C6H18Cl2N18NiO4 (P3): calculated and measured properties

Volume: calculated: r2SCAN+rVV10 9.05 Å³/atom | lab: 9.35 Å³/atom (298 K, diffraction)